Computed values

* NbO-type WN: HSE06 cell volume per atom 11.4 Å³ per atom; vs experiment: WN (P-6m2): volume = 10.23 Å³/atom (diffraction)
* monoclinic InYO3 (Cm, no. 8): r²SCAN mean clamped-ion dielectric constant 4.321, orientationally averaged refractive index in the long-wavelength limit 2.079
* tetragonal Na2Cs2OAt2 (I4/mmm, no. 139): HSE06 calculated E_g 2.36 eV
* tetragonal NbHf2Ge (P4/mmm, no. 123): PET-OMAD-S (machine-learned potential) G_Hill 49.60 GPa, Hill-averaged Young's modulus 131.5 GPa, single-crystal elastic constant C11 168.3 GPa, single-crystal elastic constant C12 127.7 GPa, single-crystal elastic constant C13 81.24 GPa, single-crystal elastic constant C33 213.4 GPa
* trigonal Al2Au2CaSr (P-3m1, no. 164): GGA-PBEsol bulk modulus B 59 GPa
* tetragonal ZnLi2SiS4 (I-4, no. 82): r2SCAN+D3(BJ)-ATM calculated E_g 3.80 eV; vs experiment: ZnLi2SiS4 (orthorhombic): band gap = 3.9 eV
* stannite-type HgCu2GeS4, +2.25% shear strain between [001] and [110]: MACE-MPA-0+D3(BJ) (machine-learned potential) E_strained − E_unstrained 0.882 meV/atom, shear stress component 0.641 GPa
* cubic AlNiRuMn (F-43m, no. 216), +2.25% uniaxial strain along [001], other dimensions held: r²SCAN net magnetization 1.02 μB per atom
* monoclinic Be2Sn2P3Bi (C2, no. 5): GGA-PBEsol formation energy per atom -0.08 eV/atom
* B2 AlRh: GGA-PBEsol ρ(300 K) 4.3 μΩ-cm
* monoclinic HfSnK2Se4 (P2/m, no. 10): LDA cell volume per atom 26.3 Å³ per atom
* orthorhombic ZnRh2Ba2 (Immm, no. 71): r2SCAN+D3(BJ)-ATM average DOS within approximately ±0.2 eV of the Fermi level 0.361 states/eV per atom
* orthorhombic Pb3Ge5 (Amm2, no. 38), +0.75% biaxial strain in the (010) plane: HSE06 calculated E_g 0.00 eV
* orthorhombic VCsSe3 (C2221, no. 20): M06-SX calculated E_g 0.00 eV
* NiAs-type CuSn, +2.4% biaxial strain in the (10-10) plane, other dimensions held: HSE06 E_strained − E_unstrained 12.05 meV/atom, avg. in-plane stress (+ = tension) 3.859 GPa
* Ca3MgO4 (Pmmm): HSE06 cell volume per atom 12.8 Å³ per atom
* trigonal AgYSeS (P3m1, no. 156), +1% biaxial strain in the (0001) plane: r²SCAN E_strained − E_unstrained 1.561 meV/atom, avg. in-plane stress (+ = tension) 1.004 GPa
* hexagonal GaPt2Ag4Si (P-6m2, no. 187), on the lattice of Mg4Pt2GaSi: HSE06 average DOS within approximately ±0.2 eV of the Fermi level 0.374 states/eV per atom
* CaPt5 (P6/mmm), on the lattice of CePt5: GGA-PBEsol average DOS within approximately ±0.2 eV of the Fermi level 0.607 states/eV per atom
* orthorhombic WBi2O6 (Aea2, no. 41), at 6 GPa: HSE06 calculated smallest direct gap 2.863 eV
* SnSi6C (P-42m): SCAN+rVV10 formation energy per atom 0.31 eV/atom
* K2CaCdBi2 (P-4m2): PET-MAD-S 1.6 (machine-learned potential) maximum phonon frequency at Γ (simulation cell) 196.5 cm⁻¹
* wurtzite InAs (P63mc), +1% uniaxial strain along [11-20]: PET-MAD-S 1.6 (machine-learned potential) cell volume per atom 28.6 Å³ per atom; vs experiment: unstrained InAs (F-43m): volume = 27.79 Å³/atom (diffraction)
* orthorhombic AgAuY2 (Amm2, no. 38): HSEsol (remark: without LO-TO splitting) highest Γ-point phonon frequency 161 cm⁻¹